Calculated properties

When Li3VO4 in I-42m is calculated with PET-OMat-S (machine-learned potential) (remark: without LO-TO splitting), the highest-frequency Γ mode without LO–TO splitting is 799 cm^-1. Measurements on Li3VO4 (Pmn21) find a highest zone-centre phonon of 884 cm⁻¹ (powder, infrared absorption).

We ran r2SCAN+D4 on SrMg2O3 in Immm (remark: without LO-TO splitting) and found that its highest-frequency Γ mode without LO–TO splitting is 570 cm^-1.

We ran r²SCAN on Pt2CuAl in Pmmm (remark: without LO-TO splitting) and found that its highest-frequency Γ mode without LO–TO splitting is 300 cm^-1.

We ran r²SCAN on ordered Mg0.2Zn0.8O in R3m (remark: without LO-TO splitting) and found that its highest-frequency Γ mode without LO–TO splitting is 624 cm^-1.

When Fe2Ga in I4/mcm is calculated with PBEsol (remark: without LO-TO splitting), the highest-frequency Γ mode without LO–TO splitting is 369 cm^-1.

When RbPBr6 in C2/m is calculated with HSE06 (remark: without LO-TO splitting), the highest-frequency Γ mode without LO–TO splitting is 377 cm^-1.

We ran EAM (force field) on Ti3Mo2Pt in P4/mmm (remark: without LO-TO splitting) and found that its highest-frequency Γ mode without LO–TO splitting is 248 cm^-1.

When GaNbO4 in Cmcm is calculated with PBEsol (remark: without LO-TO splitting), the highest-frequency Γ mode without LO–TO splitting is 902 cm^-1.

When Cs2MgH4 in I4/mmm (-1.6% uniaxial strain along [100]) is calculated with r²SCAN (remark: without LO-TO splitting), the highest-frequency Γ mode without LO–TO splitting is 1048 cm^-1.

When Au3Zn2Al in Cmmm (at 5 GPa) is calculated with PET-OMat-S (machine-learned potential) (remark: without LO-TO splitting), the highest-frequency Γ mode without LO–TO splitting is 260 cm^-1.

When W2IrRu in Cmmm is calculated with PBEsol (remark: without LO-TO splitting), the highest-frequency Γ mode without LO–TO splitting is 210 cm^-1.

When ordered Cd0.25Hg0.5Zn0.25Te in P-4m2 is calculated with GAM (remark: without LO-TO splitting), the highest-frequency Γ mode without LO–TO splitting is 146 cm^-1.

We ran SevenNet-l3i5 (machine-learned potential) on NbRuIrCu in Pmmm (remark: doubtful: it relaxed to a cell whose proportions differ from the given one's by over 8%; without LO-TO splitting) and found that its highest-frequency Γ mode without LO–TO splitting is 197 cm^-1.

We ran vdW-DF on V2CrFe in Fm-3m (remark: without LO-TO splitting) and found that its highest-frequency Γ mode without LO–TO splitting is 283 cm^-1.

When Ga in Cmcm (at 6 GPa) is calculated with PET-OMat-S (machine-learned potential) (remark: doubtful: it relaxed to a cell whose proportions differ from the given one's by over 8%; without LO-TO splitting), the highest-frequency Γ mode without LO–TO splitting is 203 cm^-1. When Ga (Cmce) at ambient pressure is measured, the highest zone-centre phonon is 246 cm⁻¹ (Raman scattering).

When Zn4LaCd in P4/mmm is calculated with PET-OMAD-S (machine-learned potential) (remark: without LO-TO splitting), the highest-frequency Γ mode without LO–TO splitting is 153 cm^-1.

We ran r²SCAN on β-WO3 in Pbcn (+1% uniaxial strain along [100]) (remark: without LO-TO splitting) and found that its highest-frequency Γ mode without LO–TO splitting is 1081 cm^-1.

When 3R-MoSe2 in R3m (+1% uniaxial strain along [1-100]) is calculated with LDA (remark: without LO-TO splitting), the highest-frequency Γ mode without LO–TO splitting is 346 cm^-1. Measurements on MoSe2 (2H, P63/mmc) find a highest zone-centre phonon of 353 cm⁻¹ (few layers, film, 2 layers, 300 K, confocal Raman).

We ran r²SCAN on ordered K0.5Na0.5PbBr3 in R3 (+1.6% uniaxial strain along [1-100]) (remark: without LO-TO splitting) and found that its highest-frequency Γ mode without LO–TO splitting is 145 cm^-1.

When Pd2CuSn2 in P-3m1 is calculated with PBEsol (remark: without LO-TO splitting), the highest-frequency Γ mode without LO–TO splitting is 189 cm^-1.

When TiCo3Zn2 in P4/mmm is calculated with HSEsol (remark: without LO-TO splitting), the highest-frequency Γ mode without LO–TO splitting is 325 cm^-1.

When RbCaH2F in P4/mmm is calculated with N12 (remark: without LO-TO splitting), the highest-frequency Γ mode without LO–TO splitting is 1097 cm^-1.

When MnCo2Pb in Fm-3m is calculated with PET-OMat-S (machine-learned potential) (remark: without LO-TO splitting), the highest-frequency Γ mode without LO–TO splitting is 215 cm^-1.

We ran r2SCAN+D4 on BaHBrCl in Pm (remark: without LO-TO splitting) and found that its highest-frequency Γ mode without LO–TO splitting is 4351 cm^-1.

We ran r²SCAN on Mg2Zn3S3Te2 in R3m (+2% uniaxial strain along [1-100], other dimensions held) (remark: without LO-TO splitting) and found that its highest-frequency Γ mode without LO–TO splitting is 360 cm^-1.

When WTiSiGe3 in C2 is calculated with PET-OMAD-S (machine-learned potential) (remark: without LO-TO splitting), the highest-frequency Γ mode without LO–TO splitting is 348 cm^-1.

When Ti3Zn2In in P4/mmm is calculated with PBEsol (remark: without LO-TO splitting), the highest-frequency Γ mode without LO–TO splitting is 249 cm^-1.

When Al2SiO5 in Cmcm (on the lattice of Al2TiO5) is calculated with PBEsol (remark: without LO-TO splitting), the highest-frequency Γ mode without LO–TO splitting is 873 cm^-1.

We ran r²SCAN on Ta2CN in P3m1 (-1% biaxial strain in the (0001) plane) (remark: without LO-TO splitting) and found that its highest-frequency Γ mode without LO–TO splitting is 686 cm^-1.

We ran PBEsol on Sc2SbAsO6 in R3m (+0.8% biaxial strain in the (10-10) plane) (remark: without LO-TO splitting) and found that its highest-frequency Γ mode without LO–TO splitting is 739 cm^-1.

We ran PBEsol on KSmSe2 in R-3m (at 0.5 GPa) (remark: without LO-TO splitting) and found that its highest-frequency Γ mode without LO–TO splitting is 162 cm^-1.

We ran MACE-MPA-0 (machine-learned potential) on Hf5Ag in P4/mmm (remark: without LO-TO splitting) and found that its highest-frequency Γ mode without LO–TO splitting is 127 cm^-1.